{"formula": "ZnIr₂Ni₉", "sg": "P3̄m1, no. 164", "xc": "DFT (r2SCAN)", "calculated band gap [eV]": 0.0}
{"formula": "AlCuLiBS₄", "sg": "Pc, no. 7", "xc": "hybrid DFT (HSE06)", "calculated band gap [eV]": 3.6}
{"formula": "AcCsTe₂", "sg": "P6₃/mmc, no. 194", "xc": "hybrid DFT (HSE06)", "calculated band gap [eV]": 2.6}
{"formula": "CuNa₄Cl₅", "sg": "C2/m, no. 12", "xc": "hybrid DFT (HSE06)", "calculated band gap [eV]": 4.9}
{"formula": "CaSrBa₂Li₂Si₂N₆", "sg": "C2/c, no. 15", "xc": "hybrid DFT (HSE06)", "calculated band gap [eV]": 2.7}
{"formula": "Al₂PI₂Br", "sg": "I4̄, no. 82", "xc": "PBE0", "calculated band gap [eV]": 3.7}
{"formula": "Ti₄Rb₅O₆F₉", "sg": "Cm, no. 8", "case": "start: r²SCAN", "xc": "GW (G0W0@r2SCAN)", "calculated band gap [eV]": 4.8}
{"formula": "ordered Ge₀.₂Si₀.₈", "sg": "I4₁/a, no. 88", "observed": "Ge0.2Si0.8 (alloy, amorphous): optical gap = 1.62 eV (film, hydrogenated (a-Si1-xGex:H), glow discharge)", "xc": "hybrid DFT (HSE06)", "calculated band gap [eV]": 1.1}
{"formula": "Zr₃Sc₂N₆", "sg": "C2/m, no. 12", "xc": "hybrid DFT (HSE06)", "calculated band gap [eV]": 1.4}
{"formula": "CuPt₂B", "sg": "Pnma, no. 62", "xc": "DFT (r2SCAN)", "calculated band gap [eV]": 0.0}
{"formula": "Sc₈Mn₃ZnO₁₆", "sg": "P4̄m2, no. 115", "xc": "hybrid DFT (HSE06)", "calculated band gap [eV]": 4.6}
{"formula": "TiBi₂O₅", "sg": "Cmc2₁, no. 36", "xc": "hybrid DFT (HSE06)", "calculated band gap [eV]": 3.9}
{"formula": "Ba₃O₄", "sg": "P4/nmm, no. 129", "xc": "DD-r2SCANH with spin-orbit coupling", "calculated band gap [eV]": 3.9}
{"formula": "ZnK₂Te₂", "sg": "Ibam, no. 72", "observed": "band gap = 3.0 eV (powder, optical)", "xc": "hybrid DFT (HSE06)", "calculated band gap [eV]": 2.9}
{"formula": "Sc₃SbS₆", "sg": "P3̄, no. 147", "xc": "DD-r2SCANH with spin-orbit coupling", "calculated band gap [eV]": 2.2}
{"formula": "TaGaCs₂Se₄S", "sg": "C2, no. 5", "xc": "r2SCANh", "calculated band gap [eV]": 1.1}
{"formula": "RbCuO₄H₄", "sg": "Amm2, no. 38", "xc": "hybrid DFT (HSE06)", "calculated band gap [eV]": 3.2}
{"formula": "ScGaS3", "sg": "C2/c", "xc": "hybrid DFT (HSE06)", "calculated band gap [eV]": 2.1}
{"formula": "Hg2Ta2O7", "sg": "Fd-3m", "observed": "band gap = 1.8 eV (n-type electrode)", "xc": "DD-r2SCANH with spin-orbit coupling", "calculated band gap [eV]": 2.3}
{"formula": "LaNaSi₄", "sg": "P3̄m1, no. 164", "xc": "DFT (r2SCAN)", "calculated band gap [eV]": 0.0}
{"formula": "cubic Sc₂O₃", "observed": "band gap = 6.0 eV (cubic)", "xc": "hybrid DFT (HSE06)", "calculated band gap [eV]": 5.7}
{"formula": "BiBO₃", "sg": "P2₁/c, no. 14", "xc": "DD-r2SCANH with spin-orbit coupling", "calculated band gap [eV]": 4.5}
{"formula": "In₂CuPSe₂", "sg": "I4̄m2, no. 119", "xc": "DD-r2SCANH with spin-orbit coupling", "calculated band gap [eV]": 0.6}
{"formula": "orthorhombic MgB₁₂C₂", "xc": "hybrid DFT (HSE06)", "calculated band gap [eV]": 2.9}